Calculated properties

With PET-OMAD-S (machine-learned potential), we obtain for orthorhombic Zr4CN3 [Cmmm, no. 65] a volume of 12 Å³ per atom. Calculations on AgMn2GaTe4 [I-42m] with MS0 yield a volume of 30 Å³ per atom. Calculations on monoclinic CsH2N [Cm, no. 8] with DFT (LDA) yield a volume of 17 Å³ per atom. Calculations on cubic SrAg5 [F-43m, no. 216] (at 0.5 GPa) with DFT-HSE06 yield a volume of 21 Å³ per atom. In experiments on SrAg5 (P6/mmm) at ambient pressure, the volume is 21.29 Å³/atom (diffraction). Calculations on hexagonal YAlSi [P-62m, no. 189] with SG4 yield a volume of 19 Å³ per atom. Measurements on YAlSi (Cmcm) find a volume of 19.57 Å³/atom (diffraction). Calculations on rhombohedral Ga7P3As3Sb [R3m, no. 160] (+1.2% uniaxial strain along [0001]) with r2SCANh yield a volume of 23 Å³ per atom. With DFT-PBEsol, we obtain for trigonal Cu3Zn2Sb [P-3m1, no. 164] a volume of 15 Å³ per atom. With MACE-MPA-0 (machine-learned potential), we obtain for triclinic CsGeTeS2 [P1, no. 1] a volume of 38 Å³ per atom.